Computed values

DFT (PBEsol) predicts that Y₄AsBiSb₂ (Cmmm) (-1.2% biaxial strain parallel to (001)) has a density of states within about 0.2 eV of the Fermi level of 0.161 states/eV per atom, an energy relative to the unstrained cell of 3.322 meV/atom and a mean in-plane stress, positive in tension of -1.629 GPa.
HSE06 hybrid DFT gives Hf₂Al (I4/mcm) a calculated band gap of 0.00 eV.
r2SCAN+SOC gives B11 TiAu (P4/nmm) (uniaxial [001] strain of +2.4%) a calculated band gap of 0.00 eV.
TASK gives rock-salt BaO a calculated band gap of 3.34 eV. In experiments on it, the band gap is 3.95 eV.